Calculated properties

CuMg₂V₂O₈ in P2₁/c by r2SCAN+U → mean atomic volume 11.1 Å³ per atom
Ti₃SnO₈ in P2 by r2SCAN+DMFT at 600 K, paramagnetic → largest DMFT instantaneous local moment m_inst along the spin quantisation axis 1.13 μB, largest long-lived local moment of the paramagnet along a single axis from dynamical mean-field theory 0.03 μB
Na₂MgSiO₄ in Pc by DFT-HSE06 → calculated bandgap energy 5.64 eV
skutterudite NiP₃ by the RPA on a reaction (on r2SCAN's orbitals) → average potential for lithium uptake down to 0.05 V in the random phase approximation 0.96 V
Sc2HfN2 in R-3m by DFT-r2SCAN → highest magnetic moment on any atom 0.15 μB, saturation magnetisation μ_0M_s 0.00 T, abs((N_↑ − N_↓)/(N_↑ + N_↓)) at EF 0.00 %, energy by which FM order is favored over the best competing order -24.6 meV per magnetic atom
ringwoodite (Mg₂SiO₄), (100) surface by DFT-r2SCAN → VBM depth below vacuum 7.74 eV
MnFe₃Al₄ in P4/mmm, nonmagnetic calculation by DFT-r2SCAN → volumetric mass density 5.90 g/cm^3, cohesion energy 3.96 eV atom⁻¹, electronic density of states at the Fermi level N(EF) 1.428 per eV per atom
Nb3B2 in P4/mbm, (100) surface by DFT-r2SCAN → surface energy per unit area 3.30 J/m²
Sc₃Ir₄Zn in Im3̄m by DFT-r2SCAN → bulk modulus 187 GPa
V₃C in Cmcm by the RPA on formation and cohesion (on r2SCAN's orbitals) → RPA formation energy -0.36 eV atom⁻¹
ZrCo₆Ge₆ in P6/mmm by DFT-r2SCAN → volumetric mass density 8.72 g/cm^3, energy relative to competing phases 60 meV/atom, cohesion energy 4.59 eV atom⁻¹, electronic density of states at the Fermi level N(EF) 0.52 per eV per atom [expt.: density = 8.45 g/cm³]
Y2MnS4 in Cmc21 by DFT-r2SCAN → highest magnetic moment on any atom 4.34 μB, saturation magnetisation μ_0M_s 0.00 T, energy by which FM order is favored over the best competing order -11 meV per magnetic atom
SiClF₃(010) surface in Cmc2₁, same orientation, cut at a different position by r2SCAN+rVV10 → surface energy per unit area 0.19 J/m²
PaCF in C2/m by DFT-HSE06 → calculated bandgap energy 0.79 eV
K4Hf5O12 in P-3m1 by DFT-r2SCAN → volumetric mass density 6.85 g/cm^3, energy relative to competing phases -21 meV/atom, cohesion energy 6.54 eV atom⁻¹
pyrochlore Lu2V2O7 in Fd-3m by DFT-HSE06 → enthalpy of formation -3.12 eV atom⁻¹
Nb4FeP in I422 by DFT-r2SCAN → mean atomic volume 15.8 Å³ per atom
Fe₁₄CoAl in Cmmm by DFT-r2SCAN → calculated bandgap energy 0.00 eV
Mg₄FeO₅ in C2/m by r2SCAN+U → enthalpy of formation -2.72 eV atom⁻¹
V₃Cr₂(107) surface in I4/mmm by DFT-r2SCAN → surface energy per unit area 2.73 J/m²
NbV₂P in P4₂/n by DFT-r2SCAN → mean atomic volume 14.1 Å³ per atom
PdIrO₄ in P2/m by DFT-r2SCAN → enthalpy of formation -0.72 eV atom⁻¹
orthorhombic LaScO₃ by DFT-r2SCAN → calculated bandgap energy 4.50 eV [expt.: band gap = 6.0 eV (onset of optical conductivity)]
NdNi4Al6 in P-6m2 by DFT-r2SCAN → enthalpy of formation -0.60 eV atom⁻¹
EuIrIn₂ in Cmcm by DFT-r2SCAN → volumetric mass density 10.36 g/cm^3, energy relative to competing phases -29 meV/atom, cohesion energy 4.12 eV atom⁻¹, electronic density of states at the Fermi level N(EF) 0.74 per eV per atom
Ni₃Zn₂₂ in C2/m by DFT-r2SCAN → volumetric mass density 7.89 g/cm^3, energy relative to competing phases -1 meV/atom, cohesion energy 1.99 eV atom⁻¹, electronic density of states at the Fermi level N(EF) 0.16 per eV per atom
NdCrTeO₆ in P3̄1c by derived from the RPA on the spins' coupling (on r2SCAN+U's orbitals) (remark: too small to rank the orders) → RPA energy of the ferromagnetic state relative to the most stable antiparallel order 4 meV per magnetic atom
Zr₅Rh(201) surface in Cmcm by DFT-r2SCAN → surface energy per unit area 1.77 J/m²
Sm₃Lu in P6₃/mmc by DFT-r2SCAN → mean atomic volume 33.3 Å³ per atom
Te₄O₉ in R3̄ by r2SCAN+rVV10 → mean atomic volume 14.0 Å³ per atom [expt.: volume = 13.97 Å³/atom (diffraction)]
Mg₂ZnSeS₂ in Cmc2₁ by DFT-HSE06 → calculated bandgap energy 3.81 eV
NiRhAs in P4/nmm by DFT-r2SCAN → net magnetic moment μ 0.00 Bohr magnetons per atom